DFT results

Q: What does DFT (r2SCAN) give for indium oxyhydroxide (#31)?
A: The lattice thermal conductivity along the a axis at room temperature from the Boltzmann transport equation with r2SCAN is 22.47 W/(m K), the lattice thermal cond. κ_latt ∥ b (T = 300 K, r2SCAN, Boltzmann eq.) is 13.10 W/(m K), the phonon thermal conductivity along the c axis at room temperature from r2SCAN Boltzmann transport calculations is 16.17 W/(m K), the MFP below which phonons contribute 50% of κ_lat at room temperature (r²SCAN, BTE) is 57.0 nm, the isotopically pure average lattice thermal conductivity at room temperature (r2SCAN, BTE) is 17.28 W/(m K) and the four-phonon scattering rate of heat-carrying phonons normalized to their total rate at room temperature (Boltzmann equation, r2SCAN functional) is 4.4 %.

Q: What does r²SCAN+U give for YCr(BO₃)₂ (#148) (remark: without LO-TO splitting)?
A: The highest optical phonon frequency at Γ is 1253 cm^-1.

Task: estimate the DFT (r2SCAN) result for GaSiTe (#166).
Answer: theoretical density 4.53 g/cm^3, energy relative to competing phases 28 meV per atom and cohesive energy 3.53 eV per atom

Q: What does DFT (r2SCAN) give for the (211) surface of TaMn (#221) (no spin)?
A: The workfunction is 3.83 eV.

Q: What does DFT (r2SCAN) give for the (100) surface of Ca2Au7Al3 (P2/m)?
A: The workfunction is 4.11 eV.

Q: What does an optimally tuned hybrid (PBE-based) give for LaOS (#64)?
A: The SR exact-exchange weight from optimal tuning is 29.2 % and the second central moment of the Wannier function used in the tuning procedure is 2.25 Å².

Q: What does rev-vdW-DF2 give for AgCNO (#63)?
A: The computed E_gap is 2.18 eV.
Experimentally, AgCNO (Cmcm) has an optical gap of 4.0 eV (optical).

Q: What does r²SCAN+rVV10, with independent particles give for Ca₃Bi₄ (#63)?
A: The Im(ñ) of the film at 193 nm is 1.93, the film refractive index at 193 nm is 1.07 and the absorber thickness for OD = 3 at λ = 193 nm is 58 nm.

Task: estimate the r²SCAN+rVV10 result for HgCd2Se3 (Imm2).
Answer: E_f -0.56 eV per atom

Q: What does DFT (r2SCAN) give for MgAl2O4 (R3m)?
A: The modulus of elasticity in shear is 114 GPa and the Young's modulus E is 287 GPa.
In the lab, MgAl2O4 (Fd-3m) shows a shear modulus of 106 GPa (294 K, impulse excitation of vibration). In the lab, MgAl2O4 (spinel, Fd-3m) shows a Young's modulus of 238 GPa (ceramic, 298 K).

Task: estimate the Eliashberg theory (on r²SCAN's linear response, with PBEsol's spin-orbit correction) result for TiW₃ (#225).
Answer: electron–phonon coupling constant times mean square phonon energy (r2SCAN, including any spin–orbit correction) 180 meV² and Allen-Dynes logarithmic average frequency ω_ln (r2SCAN, any SOC correction included) 18.3 meV

Task: estimate the DFT (r2SCAN) result for ErCdGa (#189).
Answer: ratio of the two largest principal plasma energies (smaller/larger) 0.52, solar absorption efficiency of a flat surface 43 %, visible light transmittance of a film 10 nm thick 18 %, LSPR quality factor −ε′/ε″ (λ = 633 nm) 0.00, spectral reflectance at 633 nm 55 % and reflectivity difference ΔR between polarisations at λ = 633 nm 7 points

Task: estimate the a thermal average over PBEsol's bands (fitted to HSE06's) result for Cu2CdSiSe2S2 (C2).
Answer: HSE06 conductivity effective mass of electrons 0.194 m_0

Task: estimate the r²SCAN+rVV10 result for MgCdGe₂P₄ (#82).
Answer: lattice thermal conductivity along the a axis at room temperature from the Boltzmann transport equation with r2SCAN 13.85 W/(m K), lattice thermal cond. κ_latt ∥ b (T = 300 K, r2SCAN, Boltzmann eq.) 13.85 W/(m K), phonon thermal conductivity along the c axis at room temperature from r2SCAN Boltzmann transport calculations 12.70 W/(m K), MFP below which phonons contribute 50% of κ_lat at room temperature (r²SCAN, BTE) 288.1 nm, isotopically pure average lattice thermal conductivity at room temperature (r2SCAN, BTE) 14.12 W/(m K) and four-phonon scattering rate of heat-carrying phonons normalized to their total rate at room temperature (Boltzmann equation, r2SCAN functional) 9.4 %

Q: What does DFT (r2SCAN) give for the (211) surface of UNi₈ (#139) (no spin)?
A: The surface formation energy is 2.13 J m⁻².

Q: What does DFT (r2SCAN) give for the (100) surface of Nd4SbTe3 (I4/mmm)?
A: The surface formation energy is 0.46 J m⁻².

Q: What does r²SCAN+U with the gap of HSE06, with independent particles give for bismuth nickelate (#2)?
A: The Im(ñ) of the film at 365 nm is 0.63 and the film refractive index at 365 nm is 2.37.

Task: estimate the PBEsol, with HSE06's band energies result for HgBeSe2 (I-42d).
Answer: hole mobility weighted by the density-of-states effective mass to the power 3/2 36 cm²/Vs and ab-plane hole mobility μ_h for tetragonal, trigonal or hexagonal symmetry 50 cm²/Vs

Task: estimate the DFT (r2SCAN) result for ordered Cd₀.₇₅Zn₀.₂₅Se (#215).
Answer: total magnetic moment per atom 0.00 μB/atom

Q: What does r²SCAN's bands fitted to HSE06's (with spin-orbit coupling) give for BaLaCuTe₃ (#62)?
A: The bandgap of the input band structure (HSE06 with SOC) is 1.12 eV.

Q: What does isotropic Eliashberg theory in PBEsol give for Ba3Pt4In4 (Immm)?
A: The isotropic Migdal–Eliashberg critical temperature is 0.0 K.

Task: estimate the DFT (r2SCAN) result for NaP (P212121).
Answer: modulus of elasticity in shear 15 GPa and Young's modulus E 38 GPa

Task: estimate the hybrid DFT (HSE06) result for trirutile magnesium antimonate.
Answer: mean atomic volume 11.2 Å3/atom
When it is measured, the volume is 10.97 Å³/atom (diffraction).

Q: What does DFT (r2SCAN) give for Sc₁₁Ge₁₀ (#139)?
A: The total magnetic moment per atom is 0.00 μB/atom.